Calculated properties

Compound, Space group, Case, Theory, Result, experiment
BaGaGeH, "P3m1, trigonal", -, PBE, volume 21.9 Å³/atom, -
AlB2-type niobium diboride, -, -, PET-OMAD-S (machine-learned potential), volume 9.1 Å³/atom, -
Nb2Ge3C5, "R3m, rhombohedral", -, revPBE, energy of formation 0.41 eV/atom, -
TlScS2, "P6_3/mmc, hexagonal", under biaxial strain of +2% in the (0001) plane, HSE06, computed band gap 1.43 eV, unstrained TlScS2 (P63/mmc): band gap = 1.51 eV (optical)
Hf2Zr3O10, I4/mmm, +3.6% biaxial strain in the (001) plane, mBJ, computed band gap 4.04 eV, -
BaSrTi2O6 (BST50), "P4/mmm, tetragonal", "under uniaxial strain of -2.4% in the [110] direction, other dimensions fixed", CHGNet 0.3.0 (machine-learned potential), "energy relative to the unstrained cell 6.674 meV/atom; uniaxial stress, positive in tension -7.135 GPa", -
wurtzite GaAs, P63mc, -, bond-order (force field), lowest optical phonon at the zone centre (negative if imaginary) 93.55 cm⁻¹, -
Y3Sc2InN6, "P3m1, trigonal", -, PET-OMAD-S (machine-learned potential), bulk modulus 174 GPa, -
Na2LiAg2F5, "Imm2, orthorhombic", pressure: 6 GPa, PBE, longest distance from F to its first shell of neighbours 2.430 Å; change in volume -9.166 %, -
TaRuCN, "P4/mmm, tetragonal", -, PBE, energy of formation -0.02 eV/atom, -
GeSi5N8, I-4, +1.5% uniaxial strain along [110], SevenNet-l3i5 (machine-learned potential), "energy relative to the unstrained cell 2.617 meV/atom; uniaxial stress, positive in tension 5.554 GPa", -
cubic barium fluoride, -, "under uniaxial strain of +1.6% in the [111] direction, other dimensions fixed", WC, computed smallest direct gap 6.791 eV, unstrained BaF2 (Fm-3m): smallest direct gap = 11.0 eV (far-UV reflectance)
CoNi3Ge2Si2, Pm, -, PBEsol, density of states within about 0.2 eV of the Fermi level 0.284 states/eV per atom, -
TaNb2N3, "Amm2, orthorhombic", -2% axial strain in the [100] direction, PBEsol, density of states within about 0.4 eV of the Fermi level 0.214 states/eV per atom, -
GeSi5, "P3m1, trigonal", "(0001) biaxial strain, ε∥ = +2%, ε⊥ = 0", GFN1-xTB (tight binding), mean electron mass 0.33 m_e, -
MnBr2 (manganese dibromide), -, "two-dimensional crystal, biaxially strained in plane by +0.5%", PBE, "largest spin moment on one atom 4.442 μB; energy relative to the unstrained cell 0.277 meV/atom; mean in-plane stress, positive in tension 0.201 N/m", -